monoclinic ordered Ta₀.₅Nb₀.₅SeS₂ (P2₁/m) | r²SCAN+rVV10 | charge-current spin polarization Pj (majority spin positive): 0.0 % | square root of the Fermi-surface average of v_F²: 2.46 10⁵ m/s | min. plasma freq. over all directions: 0.70 eV | ρ × λ: 47.5 10⁻¹⁶ Ω m² | resistivity–mean free path product along the most favorable axis: 20.0 10⁻¹⁶ Ω m² | ρλ along the worst axis: 243.7 10⁻¹⁶ Ω m²
trigonal Bi₂B₃N₃Te₄ (P321) | r²SCAN+D4 | total magnetic moment per atom: 0.00 μB/atom
Nb₂InC MAX phase | r²SCAN+rVV10, for the best-conducting or the mean polarisation | ħω_p of the lowest plasmon (most conductive polarisation or polarisation average): 17.58 eV
rhombohedral Zr₄CdC₃ (R-3m) | r2SCAN | total magnetic moment per atom: 0.00 μB/atom
orthorhombic Na₂ZnS₂ (Ibam) | HSE06+D3 | volume: 19.7 Å3/atom
orthorhombic Ca₂CdAs₂ (Cmc2₁) | r2SCAN | volume: 25.5 Å3/atom; vs experiment: volume = 25.44 Å³/atom (296 K, diffraction)
Cs3PO4 (Imm2) | r2SCAN | static εr: 8.8
orthorhombic Nd₃B₂N₄ (Immm) | PBEsol, Reuss's bound at 300 K | Reuss lower bound on the bulk modulus at T = 300 K from GGA-PBEsol: 150 GPa